Calculated properties

compound & space group & case & method & remark & result & measured \\
\hline
SnGeO$_4$ & Pmn2$_1$ & +2% biaxial strain in the (010) plane, other dimensions held & rigid-ion Morse (force field) & - & strain energy E$_s$ 14.07 meV/atom; ⟨σ$_∥$⟩ (tension positive) 10.11 GPa & - \\
TiSi$_5$N$_8$ & R-3m & - & GFN1-xTB (tight binding) & - & stiffness matrix element C13 136.7 GPa; stiffness matrix element C33 461.1 GPa; stiffness matrix element C44 150.7 GPa; isotropic Poisson ratio (VRH) 0.223; v$_L$ (polycrystal) 10.67 km s⁻¹; v$_t$ (polycrystal) 6.368 km s⁻¹ & - \\
RhCo & P-6m2 & +1.2% biaxial strain in the (10-10) plane & SevenNet-l3i5 (machine-learned potential) & - & lowest optical-branch frequency at the BZ center (negative for an imaginary mode) 125.3 cm-1 & - \\
Mg$_5$SeTe$_4$ & R3m & - & MACE-MPA-0 (machine-learned potential) & - & isotropic shear modulus μ (Hill approximation) 12.91 GPa; aggregate Young's modulus Y (VRH) 34.89 GPa; stiffness matrix element C11 60.05 GPa; stiffness matrix element C12 30.42 GPa; stiffness matrix element C13 26.27 GPa; stiffness matrix element C33 65.74 GPa & - \\
Mn$_4$N & Pm-3m & - & WC & doubtful & density of states within about 0.2 eV of the Fermi energy 0.952 states/eV per atom; spin polarisation near the Fermi level 59.62 %; maximum atom-resolved spin moment 2.775 μ_B & ordered moment = 3.8 μB (for Mn, 1a site) \\
PtS$_2$ & P-3m1 & - & DFT (LDA) & - & cell volume per atom 16.5 Å^3/atom & volume = 18.26 Å³/atom (diffraction) \\
orthorhombic ordered Cd$_{0.5}$Hg$_{0.5}$Se$_{0.25}$S$_{0.25}$Te$_{0.5}$ & Pmm2 & (010) plane strained biaxially by -2.25% & DFT-PBEsol & - & longest Se bond length in the first coordination shell 2.691 Å; strain component in the direction normal to (010) 2.287 % & - \\
LiInSeTe & I2$_1$2$_1$2$_1$ & +1.5% biaxial strain in the (001) plane & HSE06@PBE & - & calculated smallest valence-to-conduction band gap at the same k-point 2.117 eV & - \\
LaSbSc2O6 & R32 & at 4 GPa & DFT-r2SCAN & - & calculated E$_{gap}$ 1.32 eV & - \\
WMoO$_6$ & Amm2 & +3% uniaxial strain along [010], other dimensions held & DFT-PBE & - & average distance from each atom to its closest neighbor 1.798 Å; shortest Mo–neighbor distance in the first coordination shell 1.738 Å; longest Mo bond length in the first coordination shell 1.907 Å & - \\
rock-salt BaS & Fm-3m & - & DFT-PBEsol & without LO-TO splitting & maximum zone-center phonon frequency (no LO-TO splitting) 147 cm-1 & highest zone-centre phonon = 150 cm⁻¹ (infrared reflection TO mode) \\
La$_2$CoNi$_2$ & Cmce & - & DFT-PBE & - & cell volume per atom 19.0 Å^3/atom & - \\
Pb$_2$FeTaO$_6$ & P4/mmm & - & DFT-PBE & not the ground state & theoretical density 9.466 g/cc; average distance from each atom to its closest neighbor 2.132 Å; unit-cell parameter a 3.985 Å; unit-cell edge length c 8.252 Å; Pb-site bond length averaged over the 12 nearest neighbours 2.862 Å & - \\
FeSi-type OsSi & - & +2% biaxial strain in the (111) plane & DFT-PBEsol & - & unit-cell parameter a 4.790 Å; theoretical density 13.20 g/cc; average distance from each atom to its closest neighbor 2.389 Å; shortest Os–neighbor distance in the first coordination shell 2.360 Å; longest Os bond length in the first coordination shell 2.449 Å; strain component in the direction normal to (111) -1.041 % & unstrained OsSi (P213): density = 13.704 g/cm³ (X-ray); unstrained OsSi (cubic, P213): a = 4.729 Å \\
cubic BaTiO$_3$ & - & at 4 GPa, started as Pm-3m & DFT (LDA) & - & bulk modulus B 216 GPa & BaTiO3 (cubic perovskite, Pm-3m) at ambient pressure: bulk modulus = 200 GPa \\
AlB$_4$P$_5$ & Cm & - & DFT-PBEsol & doubtful & harmonic mean of the directional hole effective masses 0.343 m₀ & - \\